First-principles data

NbIr4Al5 (P4/mmm), (110) surface, 6.3 Å film / r²SCAN+SOC / mean density of states in a window of roughly ±0.2 eV centred on E_F: 0.586 states/eV per atom
Sn2PtSe6 (P-31m, no. 162) / rVV10 / incompressibility: 36 GPa
trirutile WV2O6, palladium incorporated on the vanadium sublattice, substitution level 1/8 / PBEsol / substitution energy E_sub: 4.6 eV
ThRuSi3 (I4mm, no. 107) / r2SCAN / lattice parameter along the a axis: 4.227 Å / c-axis lattice parameter: 9.907 Å / density: 7.831 g/cc / mean NN distance: 2.503 Å / min. internuclear distance: 2.350 Å
SrIrGaO6 (P312, no. 149), (11-20) slab, 5.1 Å thick / SevenNet-0 (machine-learned potential) / surface energy σ: 0.7 J/m^2
CaPtAs (Pmc21), (110) surface, 3.9 Å film / vdW-DF2 / electron affinity χ: 2.2 eV
SrCaBi6 (P4/mmm, no. 123), neutral vacant calcium site, 32-atom simulation cell / r2SCAN / average nearest-neighbor outward relaxation at the defect site: -0.112 Å / largest host-atom relaxation distance: 0.155 Å
InAl3N2P2 (P3m1, no. 156), gallium incorporated on the aluminum sublattice (site 2 of 3), substitution level 1/12 / PBEsol / substitution energy E_sub: 1.1 eV
Ba4Ag4ZnCoO4Se4 (Cmmm, no. 65) / SevenNet-l3i5 (machine-learned potential) (remark: doubtful: the cell and its end members may not have kept one structure) / mixing energy relative to Ba2Ag2CoO2Se2 and Ba2Ag2ZnO2Se2 in the I4/mmm structure: 2.158 meV atom⁻¹
BaCaSn (Pnma, no. 62) / HISS / computed E_g: 0.7 eV
Sc5SbSe5 (C2/m, no. 12), (100) slab, 5.8 Å thick / MACE-MPA-0 (machine-learned potential) / surface energy σ: 1.2 J/m^2
Hf4TaSe10 (P-3m1) / rVV10 / elastic stiffness coefficient c33: 45.64 GPa / elastic stiffness coefficient c44: 12.06 GPa / Poisson's ratio (Voigt–Reuss–Hill average): 0.234
Zr2Ti2Al3 (Cmmm, no. 65) / MS2 / mean density of states in a window of roughly ±0.4 eV centred on E_F: 0.654 states/eV per atom
TiSn3SSe7 (Pm), Sb substituting for Se (site 3 of 7), 1 in 14 / r²SCAN+D3(BJ) / lattice parameter along the a axis: 6.633 Å / b lattice parameter: 3.808 Å / c-axis lattice parameter: 12.20 Å / ΔV_atom/V_atom: 2.767 %
AgBiSF2 (Cmcm, no. 63) / r2SCAN (remark: doubtful) / b lattice parameter: 14.14 Å
Ru3Pt (P6_3/mmc, no. 194), palladium incorporated on the ruthenium sublattice, substitution level 1/18 / r²SCAN+SOC (remark: doubtful: it includes the strain energy of another functional's geometry) / substitution energy E_sub: 0.4 eV
Sr2PdZn (R3m, no. 160) / r²SCAN+SOC (remark: doubtful: it includes the strain energy of another functional's geometry) / formation enthalpy: -0.5 eV per atom
AgAu3Sb (C2/c, no. 15) / r2SCAN / mean atomic volume: 19 Å³ per atom
Ni2AuSe3 (P-3m1, no. 164), silver incorporated on the gold sublattice, substitution level 1/6 / r2SCAN / mean density of states in a window of roughly ±0.4 eV centred on E_F: 0.330 states/eV per atom
CaGeP2O8 (C2/c, no. 15), neutral vacant calcium site, 48-atom simulation cell / r2SCAN / net μ_spin per cell: 2 μB / largest atomic spin magnetic moment: 0.280 μB
MgZrSi2O7 (C2, no. 5), neutral copper interstitial defect, 33-atom simulation cell / PBE0 / computed largest energy gap near the Fermi level: 3.231 eV / computed highest occupied to lowest unoccupied eigenvalue gap: 1.972 eV / net μ_spin per cell: 1 μB / largest atomic spin magnetic moment: 0.676 μB
V3C2 (Cmcm) / r2SCAN / density: 6.035 g/cc / mean NN distance: 2.000 Å / lattice parameter along the a axis: 2.923 Å / b lattice parameter: 9.390 Å / c-axis lattice parameter: 7.091 Å / V–neighbour distance averaged over the 4 closest atoms: 2.089 Å
Hf4ZrSe10 (C2/m, no. 12), neutral vacant hafnium site (site 2 of 2), 45-atom simulation cell / rVV10 (remark: doubtful: the cell, or its vacuum, may be too small for this result) / net μ_spin per cell: 0.385 μB / largest atomic spin magnetic moment: 0.041 μB
Mg4Hf4SbAs3 (Amm2, no. 38) / r²SCAN+rVV10 (remark: doubtful: it includes the strain energy of another functional's geometry) / mixing energy relative to MgHfSb and MgHfAs in the I4/mmm structure: 16.23 meV atom⁻¹
Fe3Al (P6_3/mmc, no. 194) / BLYP (remark: doubtful: it includes the strain energy of another functional's geometry) / formation enthalpy: -0.2 eV per atom [experiment: Fe3Al (Fm-3m): formation enthalpy = -78 kJ/mol (assessed experimental data)]
Ca2Ag, thin (10-10)-oriented layer, thickness t ≈ 7 Å / r2SCAN / work function Φ: 2.8 eV
Ca4PtAu, thin (101)-oriented layer, ~12 Å slab cut parallel to {111} of the cubic parent structure, with Sr occupying the outermost Ca sites / PBEsol / mean density of states in a window of roughly ±0.2 eV centred on E_F: 0.327 states/eV per atom
CoPt4Cu5 (P-1), (100) surface, 8.5 Å film / PBEsol / computed E_g: 0.0 eV
chalcopyrite CuAlSe2, bromine incorporated on the selenium sublattice, substitution level 1/16 / HSE06 / computed largest energy gap near the Fermi level: 1.531 eV / computed highest occupied to lowest unoccupied eigenvalue gap: 0.000 eV [experiment: undoped CuAlSe2 (chalcopyrite, I-42d): band gap = 2.67 eV]
In2Ga3PSb4 (Cm), neutral Sb vacancy (next to 3 Ga and 1 In), 30-atom cell, from the pure elements / LDA (remark: doubtful: it includes the strain energy of another functional's geometry) / ΔE_f: 2.5 eV
Sr3Zr2RuO9 (P4/mmm, no. 123) / PBEsol+DMFT / max. long-lived d moment (PM state): 1.501 μB / max. instantaneous d moment: 1.964 μB
WMo, (111) film, about 7 Å thick, with Nb for the outermost W / optB86b-vdW / mean density of states in a window of roughly ±0.2 eV centred on E_F: 0.837 states/eV per atom